When SrPbO3 (Pnma) is measured, the band gap is 1.76 eV (optical). According to QSGW with the vertex, orthorhombic perovskite SrPbO₃ (single point on the r2SCAN geometry) has a calculated minimum direct band gap of 2.01 eV.
At the r2SCANh level, monoclinic Ba₂V₄Te₃O₁₈ (C2/c) (single point on the r2SCAN geometry) shows a calculated minimum direct band gap of 4.01 eV.
According to r2SCAN0, orthorhombic ErBiW₂O₉ (Pnma) (remark: 4f levels left out) has a calculated minimum direct band gap of 5.43 eV.
According to HSE06, Rb4Ge(P2Se6)2 (Pca21) (on the r2SCAN+rVV10 structure) has a calculated minimum direct band gap of 2.26 eV.